DFT results

Within TPSS, ordered YSc<sub>1.5</sub>Al<sub>0.5</sub>N<sub>3</sub> (Cm, no. 8) (remark: doubtful: it includes the strain energy of another functional's geometry) is found to have a formation energy from the elements of -1.71 eV atom⁻¹. α-AgF2 (Pbca) was studied in PET-MAD-S 1.6 (machine-learned potential) (remark: doubtful: it includes the strain energy of another functional's geometry), where its formation energy from the elements equals -1.31 eV atom⁻¹. When it is measured, the formation enthalpy is -354 kJ/mol (298.15 K). Within DFT-PBEsol, epsilon-FeSi-type nickel monosilicide is found to have a formation energy from the elements of -0.51 eV atom⁻¹. In the lab, NiSi (Pnma) shows a formation enthalpy of -86.3 kJ/mol. HfSnO<sub>4</sub> (P2<sub>1</sub>/m, no. 11) was studied in DFT-PBE, where its formation energy from the elements equals -2.52 eV atom⁻¹. ordered Sr<sub>1.5</sub>Ca<sub>1.5</sub>Hg<sub>2</sub> (Amm2, no. 38) was studied in rSCAN (remark: doubtful: it includes the strain energy of another functional's geometry), where its formation energy from the elements equals -0.49 eV atom⁻¹. Within DFT (LDA), a 2D form of GaAlO<sub>3</sub> (R3m, no. 160) (1L) (remark: doubtful: it includes the strain energy of another functional's geometry) is found to have a formation energy from the elements of -2.51 eV atom⁻¹. Within DFT-PBEsol, h-tungsten trioxide (P6/mmm, no. 191) is found to have a formation energy from the elements of -2.16 eV atom⁻¹. In experiments on WO3 (monoclinic, P21/c), the formation enthalpy is -842.7 kJ/mol, or -2.184 eV/atom (298 K). Within DFT (r2SCAN), alumina (Al<sub>2</sub>O<sub>3</sub>) (R3m, no. 160) is found to have a formation energy from the elements of -3.20 eV atom⁻¹. When Al2O3 (α, R-3c) is measured, the formation enthalpy is -1675 kJ/mol, or -3.472 eV/atom (298 K). Hg3Zn3Se3TeS2 (P31m) was studied in PET-OMAD-S (machine-learned potential), where its formation energy from the elements equals -0.39 eV atom⁻¹. Within r²SCAN+rVV10, a 2D form of zirconium disulfide (ZrS<sub>2</sub>) (P6<sub>3</sub>mc, no. 186) (1L) (remark: doubtful: it includes the strain energy of another functional's geometry) is found to have a formation energy from the elements of -1.79 eV atom⁻¹. Within DFT (LDA), Cu3VSe3S (R3m) (remark: doubtful: it includes the strain energy of another functional's geometry) is found to have a formation energy from the elements of -0.51 eV atom⁻¹. Within PET-OMat-S (machine-learned potential), PtPd<sub>2</sub> (I4/mmm, no. 139) is found to have a formation energy from the elements of -0.03 eV atom⁻¹.